Within EV93, BaLaAgS3 in Cmcm is found to have a theoretical bandgap energy of 2.31 eV.

Within HISS, Nb in Pm-3n is found to have a theoretical bandgap energy of 0.00 eV. When Nb (Im-3m) is measured, the band gap is 0 eV (a metal, no gap).

InSnSb in P3m1 was studied in HSEsol+SOC, where its theoretical bandgap energy equals 0.00 eV.

Within evGW0@r2SCAN, Zn2SnSiO6 in R3 is found to have a theoretical bandgap energy of 4.93 eV.

Ta2O5 in Pmmn (+4.5% biaxial strain in the (001) plane, other dimensions held) was studied in DSH, where its theoretical bandgap energy equals 4.32 eV. In the lab, unstrained Ta2O5 (phase not stated) shows a band gap of 3.9 eV.

Within HSE, ZrMoRu in I4mm is found to have a theoretical bandgap energy of 0.00 eV.

Within HSE12s, AuAl in P-6m2 is found to have a theoretical bandgap energy of 0.00 eV. In the lab, AuAl (phase not stated) shows a band gap of 0 eV (metallic, no gap).

Within HISS+SOC, Rb2PbCl6 in P-3m1 (on the lattice of Cs2PbCl6) is found to have a theoretical bandgap energy of 3.42 eV.

Hf3Cu2Ag in Cmm2 was studied in LDA, where its theoretical bandgap energy equals 0.00 eV.

Nb2AgC in R-3m was studied in r²SCAN, where its theoretical bandgap energy equals 0.00 eV.

Within HSE, BeO in I4/m (+4.5% biaxial strain in the (001) plane) is found to have a theoretical bandgap energy of 7.68 eV. When unstrained BeO (wurtzite, P63mc) is measured, the band gap is 10.6 eV.

ordered In0.5Al0.5O in Pna21 was studied in GGA-PBEsol, where its theoretical bandgap energy equals 1.54 eV.

Within HSE, Au in Fm-3m (+3% uniaxial strain along [001]) is found to have a theoretical bandgap energy of 0.00 eV. When unstrained Au (Fm-3m) is measured, the band gap is 0 eV (a metal, no gap).

NaLi3Be2S4 in Cm was studied in LMBJ, where its theoretical bandgap energy equals 5.34 eV.

Within GW (G0W0 from PBE), Mg3HgS4 in P-43m (at 1 GPa) is found to have a theoretical bandgap energy of 3.27 eV.

Cs3KLi4O4 in P1 was studied in GGA-PBEsol, where its theoretical bandgap energy equals 1.63 eV.